DFT results

At the DFT-LDA level, GaInO4Sr (space group #62) (compare: mixture) shows a V_0 (LDA) of 14.38 Å³/atom and an energy of formation ΔE_f (DFT-LDA) of -2.391 eV per atom. At the DFT-LDA level, Ca2Be2ZrN4 (space group P21/c) (compare: mixture) shows a V_0 (LDA) of 11.04 Å³/atom and an energy of formation ΔE_f (DFT-LDA) of -1.552 eV per atom. According to DFT-LDA, L12 Pt3Sc (space group #221) (compare: mixture) has a V_0 (LDA) of 15.08 Å³/atom and an energy of formation ΔE_f (DFT-LDA) of -1.102 eV per atom. Experimentally, it has a volume of 15.45 Å³/atom (diffraction) and a formation enthalpy of -380 kJ/mol. According to DFT-LDA, BiLiSe2 (space group #164) (compare: structure) has a V_0 (LDA) of 22.82 Å³/atom and an energy of formation ΔE_f (DFT-LDA) of -0.711 eV per atom. At the DFT-LDA level, BCaLiO3 (space group #176) (compare: elements) shows a V_0 (LDA) of 10.85 Å³/atom and an energy of formation ΔE_f (DFT-LDA) of -2.931 eV per atom. Experimentally, BCaLiO3 (Pbca) has a volume of 10.30 Å³/atom (diffraction). At the DFT-LDA level, N5Ta4Ti (space group #194) (compare: mixture) shows a V_0 (LDA) of 10.13 Å³/atom, an energy of formation ΔE_f (DFT-LDA) of -1.648 eV per atom and a largest atomic magnetic moment in the local density approximation of 0.00 μB. At the DFT-LDA level, Cs2CuVS4 (space group Fddd) (compare: mixture) shows a V_0 (LDA) of 26.50 Å³/atom and an energy of formation ΔE_f (DFT-LDA) of -1.115 eV per atom. At the DFT-LDA level, MgNa6S4 (space group #186) (compare: mixture) shows a V_0 (LDA) of 20.88 Å³/atom and an energy of formation ΔE_f (DFT-LDA) of -1.199 eV per atom. At the DFT-LDA level, Mo3Ni2O8 (space group #186) (compare: mixture) shows a V_0 (LDA) of 10.22 Å³/atom, an energy of formation ΔE_f (DFT-LDA) of -1.823 eV per atom and a largest atomic magnetic moment in the local density approximation of 1.25 μB. According to DFT-LDA, SiB6O11 (space group C2) (compare: mixture) has a V_0 (LDA) of 21.67 Å³/atom and an energy of formation ΔE_f (DFT-LDA) of -2.680 eV per atom. At the DFT-LDA level, CuLuSe2 (space group #14) (compare: mixture) shows a V_0 (LDA) of 18.93 Å³/atom and an energy of formation ΔE_f (DFT-LDA) of -1.164 eV per atom. According to DFT-LDA, TlCuS (space group P4/nmm) (compare: structure) has a V_0 (LDA) of 19.13 Å³/atom and an energy of formation ΔE_f (DFT-LDA) of -0.258 eV per atom. When it is measured, the formation enthalpy is -88.31 kJ/mol, or -0.3051 eV/atom (298 K, EMF of cells with a Cu+ solid electrolyte). At the DFT-LDA level, KMoO3 (space group #221) (compare: mixture) shows a V_0 (LDA) of 11.61 Å³/atom, an energy of formation ΔE_f (DFT-LDA) of -2.433 eV per atom and a largest atomic magnetic moment in the local density approximation of 0.00 μB. At the DFT-LDA level, TlHgF3 (space group Pm-3m) (compare: mixture) shows a V_0 (LDA) of 17.47 Å³/atom and an energy of formation ΔE_f (DFT-LDA) of -1.606 eV per atom. At the DFT-LDA level, Na2S (space group #62) (compare: structure) shows a V_0 (LDA) of 19.86 Å³/atom and an energy of formation ΔE_f (DFT-LDA) of -1.095 eV per atom. Measurements on Na2S (Fm-3m) find a volume of 23.39 Å³/atom (diffraction). Measurements on Na2S (cubic, Fm-3m) find a formation enthalpy of -372 kJ/mol, or -1.29 eV/atom (298 K). At the DFT-LDA level, K2PtP2 (space group Cmcm) (compare: mixture) shows a V_0 (LDA) of 24.35 Å³/atom and an energy of formation ΔE_f (DFT-LDA) of -0.560 eV per atom. According to DFT-LDA, Al2BeO4 (space group #227) (compare: structure) has a V_0 (LDA) of 7.93 Å³/atom and an energy of formation ΔE_f (DFT-LDA) of -3.287 eV per atom. Experimentally, Al2BeO4 (Pnma) has a volume of 8.14 Å³/atom (diffraction) and a formation enthalpy of -2301 kJ/mol, or -3.407 eV/atom (298 K, Kubaschewski's thermochemical tables). At the DFT-LDA level, AuKO2 (space group #71) (compare: structure) shows a V_0 (LDA) of 17.45 Å³/atom and an energy of formation ΔE_f (DFT-LDA) of -1.021 eV per atom. In experiments on AuKO2 (Pmmm), the volume is 15.75 Å³/atom (diffraction). At the DFT-LDA level, ClNTa (space group #59) (compare: mixture) shows a V_0 (LDA) of 16.42 Å³/atom and an energy of formation ΔE_f (DFT-LDA) of -1.461 eV per atom. At the DFT-LDA level, BaLu2O5Zn (space group #62) (compare: mixture) shows a V_0 (LDA) of 12.62 Å³/atom and an energy of formation ΔE_f (DFT-LDA) of -3.215 eV per atom. At the DFT-LDA level, Cu3MoO6 (space group P1) (compare: mixture) shows a V_0 (LDA) of 10.43 Å³/atom, an energy of formation ΔE_f (DFT-LDA) of -1.269 eV per atom and a largest atomic magnetic moment in the local density approximation of 0.16 μB. According to DFT-LDA, Mn11O24Si (space group #3) (compare: mixture) has a V_0 (LDA) of 8.50 Å³/atom, an energy of formation ΔE_f (DFT-LDA) of -2.028 eV per atom and a largest atomic magnetic moment in the local density approximation of 2.12 μB. At the DFT-LDA level, BaF2 (space group #129) (compare: structure) shows a V_0 (LDA) of 16.73 Å³/atom and an energy of formation ΔE_f (DFT-LDA) of -4.070 eV per atom. In the lab, BaF2 (Fm-3m) shows a volume of 19.86 Å³/atom (diffraction) and a formation enthalpy of -1207.1 kJ/mol (298 K). According to DFT-LDA, BrClPt (space group #2) (compare: mixture) has a V_0 (LDA) of 22.83 Å³/atom and an energy of formation ΔE_f (DFT-LDA) of -0.356 eV per atom.